We ran PET-OMAD-S (machine-learned potential) on the lanthanum palladium zinc germanide LaPdZnGe$_2$ [#119] and found that its frequency of the lowest Γ-point optical mode (negative values denote imaginary frequencies) is -26.19 1/cm.
We ran DFT-LDA on Hf$_2$NbNi$_6$Ga$_3$ intermetallic [#71] (remark: doubtful: it includes the strain energy of another functional's geometry) and found that its ΔH$_{mix}$ relative to NbNi$_2$Ga (Fm$\bar{3}$m) and HfNi$_2$Ga (Fm$\bar{3}$m) is -4.336 meV per atom.
When C2 Cd1 Si1 Zr4 [#187] is calculated with SevenNet-0 (machine-learned potential), the E$_{form}$ is -0.71 eV/atom.
When Y$_3$Zn$_2$CdIn$_6$ intermetallic [#12] (+2% uniaxial strain along [010]) is calculated with PET-OMAD-S (machine-learned potential), the atomic volume is 22.5 A^3/atom.
When scheelite-type barium tungsten oxide [#88] is calculated with HSE (remark: without LO-TO splitting), the highest optical phonon frequency at Γ is 959 1/cm. Measurements on it find a highest zone-centre phonon of 926 cm⁻¹ (scheelite, single crystal, 300 K, Raman scattering).
When kesterite copper manganese tin sulfide (on the lattice of Cu2MgSnS4) is calculated with HISS, the maximum local spin moment is 4.432 μ_B. When unstrained Cu2MnSnS4 (I-42m) is measured, the ordered moment is 4.28 μB (single crystal, for Mn, 2 K, single-crystal neutron diffraction).
We ran optB88-vdW on the scandium gallium aluminum nitride ScGa$_2$AlN$_4$ [#115] (-2% biaxial strain in the (110) plane) and found that its strain energy E$_s$ is 6.658 meV per atom and its mean in-plane stress (negative in compression) is -4.450 GPa.
We ran DFT-LDA on P2SSe2 [C2/m] and found that its E$_{form}$ is -0.07 eV/atom.
We ran GGA-PBEsol on rock-salt burnt lime [#225] (+1.6% uniaxial strain along [110], other dimensions held) and found that its frequency of the lowest Γ-point optical mode (negative values denote imaginary frequencies) is 256.8 1/cm, its mean high-frequency relative permittivity is 3.846 and its directionally averaged long-wavelength refractive index is 1.961. Experimentally, unstrained CaO (lime, Fm-3m) has a refractive index of 1.84 (average index). Experimentally, unstrained CaO (rock salt, Fm-3m) has an electronic permittivity of 3.4.
We ran GGA-PBEsol on TaAlW$_2$ intermetallic [#225] and found that its near-Fermi-level density of states (DOS, window half-width ≈ 0.2 eV) is 0.927 states/eV per atom, its average electron speed at the Fermi level is 4.331 10⁵ m/s, its Hill shear modulus is 55.29 GPa, its modulus of elasticity (Hill average) is 153.7 GPa, its elastic modulus C$_{11}$ is 248.7 GPa and its elastic modulus C$_{12}$ is 223.1 GPa.
When Sc3In2N5 [R-3m] is calculated with r²SCAN (remark: doubtful), the mean κ$_{lat}$ (T = 300 K) is 11.32 W m⁻¹ K⁻¹, the c-axis κ$_{lat}$ at 300 K is 7.922 W m⁻¹ K⁻¹ and the average lattice thermal conductivity of the isotopically pure crystal at 300 K is 11.33 W m⁻¹ K⁻¹.
We ran rVV10 on AuC2N3 [Cmcm] (+1.2% biaxial strain in the (001) plane) and found that its atomic volume is 14.5 A^3/atom.
When Hg2Zn2Se3S [C2] is calculated with r²SCAN, the E$_{form}$ is -0.56 eV/atom.
When the magnesium zinc phosphide MgZnP [#12] is calculated with GGA-PBEsol, the E$_{form}$ is -0.33 eV/atom.
When Al1 As2 Ga3 N2 [#8] (on the lattice of Ga3AlN2P2) is calculated with r²SCAN (remark: without LO-TO splitting), the highest optical phonon frequency at Γ is 597 1/cm.
When the silver tin antimonide Ag$_4$SnSb [#123] is calculated with rMS-RPBEl, the E$_{form}$ is 0.02 eV/atom.
When Nb2PtCu [I4/mmm] is calculated with GGA-PBEsol, the frequency of the lowest Γ-point optical mode (negative values denote imaginary frequencies) is 126.4 1/cm, the phonon-limited in-plane resistivity ρ$_{ab}$ at 300 K is 11.69 micro-ohm cm, the phonon resistivity ρ$_{ph}$ parallel to c at T = 300 K is 16.58 micro-ohm cm, the EPC constant λ is 0.482 and the mean free path of electrons at 300 K is 6.534 nm.
We ran GGA-PBEsol on Ta$_2$AlSn$_3$ intermetallic [#42] and found that its compression modulus is 92 GPa.
We ran vdW-DF-cx on Zr$_2$WRh intermetallic [#123] and found that its E$_{form}$ is -0.37 eV/atom.
We ran optB88-vdW on BeAu2SnS4 [I-4] and found that its calculated VBM–CBM gap is 0.00 eV.
We ran HSE on RbKZnSn [P21/m] (+3.6% biaxial strain in the (001) plane) and found that its longest center-to-vertex distance in the Rb coordination polyhedron is 4.567 Å and its strain component in the direction normal to (001) is -3.891 %.
We ran r²SCAN on ZnMoO$_4$ (zinc molybdenum oxide) [#15] and found that its direction-averaged hole mass m$_h$ (harmonic mean) is 1.822 m0.
When the potassium silver titanium fluoride KAgTiF$_6$ [#149] (on the lattice of KAgZrF6) is calculated with GGA-PBEsol, the calculated minimum direct energy gap is 2.736 eV.
We ran SevenNet-0 (machine-learned potential) on the lutetium gallium nitride Lu$_3$GaN [#221] and found that its E$_{form}$ is -1.08 eV/atom.
When Ge1 Sn1 Te3 [#162] is calculated with LAK, the near-Fermi-level density of states (DOS, window half-width ≈ 0.4 eV) is 0.303 states/eV per atom.
When CdSbO2I [P21/m] is calculated with r2SCAN0, the calculated VBM–CBM gap is 3.35 eV.
When HfTaNi$_6$ intermetallic [#187] is calculated with HSE (remark: without LO-TO splitting), the highest optical phonon frequency at Γ is 271 1/cm.
We ran HSE on the cadmium scandium oxide Cd$_2$Sc$_2$O$_5$ [#160] and found that its E$_{form}$ is -2.44 eV/atom.
We ran HSE on CoCuGa2 [I-4m2] and found that its atomic volume is 12.5 A^3/atom.
When full-Heusler MnCo$_2$Ge (at 10 GPa) is calculated with optB88-vdW+SOC, the near-Fermi-level density of states (DOS, window half-width ≈ 0.2 eV) is 0.301 states/eV per atom, the maximum local spin moment is 2.953 μ_B and the largest absolute orbital contribution to an atom's magnetic moment is 0.028 μ_B. Measurements on MnCo2Ge (Fm-3m) at ambient pressure find an ordered moment of 3.25 μB (for Mn, XMCD).
When the potassium lutetium oxide KLuO$_2$ [#194] is calculated with r²SCAN (remark: without LO-TO splitting), the highest optical phonon frequency at Γ is 510 1/cm.
When Fe$_2$RuAl$_3$ intermetallic [#123] is calculated with PBEsol+SOC, the near-Fermi-level density of states (DOS, window half-width ≈ 0.4 eV) is 1.001 states/eV per atom, the maximum local spin moment is 0.796 μ_B and the largest absolute orbital contribution to an atom's magnetic moment is 0.044 μ_B.